{"compound": "tetragonal CdS", "space_group": "#136", "system": "(101)-oriented surface, d_slab = 10.7 Å", "method": "BEEF-vdW", "valence band maximum below the vacuum level [eV]": 6.24, "measured": "CdS (P63mc): ionisation energy 7.26 eV (photoemission)"}
{"compound": "Nb8W2Mo", "space_group": "C2/m", "system": "(110) surface, 8.5 Å film", "method": "DFT-PBEsol", "average DOS within approximately ±0.2 eV of the Fermi level [states/eV per atom]": 0.945}
{"compound": "A15 Nb3Pt", "space_group": "Pm-3n", "system": "Zr substituting for Pt, 1 in 8", "method": "DFT-PBEsol", "average DOS within approximately ±0.4 eV of the Fermi level [states/eV per atom]": 1.027}
{"compound": "hexagonal ZrPdAg", "space_group": "#194", "system": "(11-20)-oriented surface, d_slab = 7.1 Å", "method": "HSE03", "remark": "doubtful", "average DOS within approximately ±0.2 eV of the Fermi level [states/eV per atom]": 0.875}
{"compound": "trigonal Y2HfN3", "space_group": "#164", "system": "Sn dopant on a Hf site, on 1 of 4 sublattice sites", "method": "r2SCAN+SOC", "average DOS within approximately ±0.4 eV of the Fermi level [states/eV per atom]": 0.220}
{"compound": "trigonal Ti2AgCu3", "space_group": "#156", "system": "Pd dopant on an Ag site, on 1 of 9 sublattice sites", "method": "DFT-r2SCAN", "substitution energy [eV]": -0.85}
{"compound": "Zr3Rh2AuAl3", "space_group": "P-62m", "method": "DFT-HSE06", "remark": "doubtful: it includes the strain energy of another functional's geometry", "E_form [eV/atom]": -0.92}
{"compound": "trigonal Ta5NbC6", "space_group": "#164", "system": "Hf dopant on a Nb site, on 1 of 4 sublattice sites", "method": "BEEF-vdW", "average DOS within approximately ±0.4 eV of the Fermi level [states/eV per atom]": 0.302}
{"compound": "ilmenite-type ZnSnO3", "space_group": "#148", "system": "(10-11)-oriented surface, d_slab = 8.7 Å", "method": "HISS", "valence band maximum below the vacuum level [eV]": 8.58}
{"compound": "cubic ScTiIrNi", "space_group": "#216", "system": "(110)-oriented surface, d_slab = 6.6 Å", "method": "HISS+SOC", "remark": "doubtful: it includes the strain energy of another functional's geometry", "surface energy γ [J/m2]": 1.72}
{"compound": "monoclinic InGa5Sb6", "space_group": "#3", "system": "Ti dopant on a Ga site (site 2 of 3), on 1 of 10 sublattice sites", "method": "B3PW91", "theoretical largest eigenvalue gap in the neighborhood of the Fermi level [eV]": 1.018, "theoretical energy gap between occupied and unoccupied states [eV]": 1.018, "net μ_spin per cell [Bohr magnetons]": 1, "largest local magnetic moment (spin contribution) [Bohr magnetons]": 0.906}
{"compound": "monoclinic AgMnO2", "space_group": "#12", "method": "DFT-PBEsol", "remark": "not the ground state", "mean atomic volume [Å^3/atom]": 12.2}
{"compound": "tetragonal RhCu4Zn5", "space_group": "#123", "system": "(101)-oriented surface, d_slab = 5.8 Å", "method": "vdW-DF-cx", "remark": "doubtful: it includes the strain energy of another functional's geometry", "surface energy γ [J/m2]": 2.22}
{"compound": "rhombohedral CsNaPb2Br6", "space_group": "#146", "system": "neutral Pb vacancy (site 2 of 2), simulation box of 40 atoms", "method": "DFT (LDA)", "remark": "doubtful", "net μ_spin per cell [Bohr magnetons]": 0.312, "largest local magnetic moment (spin contribution) [Bohr magnetons]": 0.027}
{"compound": "trigonal TaNbN", "space_group": "#164", "system": "(11-20)-oriented surface, d_slab = 9.3 Å", "method": "mBEEF", "average DOS within approximately ±0.2 eV of the Fermi level [states/eV per atom]": 0.533}
{"compound": "cubic Sr3InO", "space_group": "#221", "method": "DFT-HSE06", "average DOS within approximately ±0.4 eV of the Fermi level [states/eV per atom]": 0.537}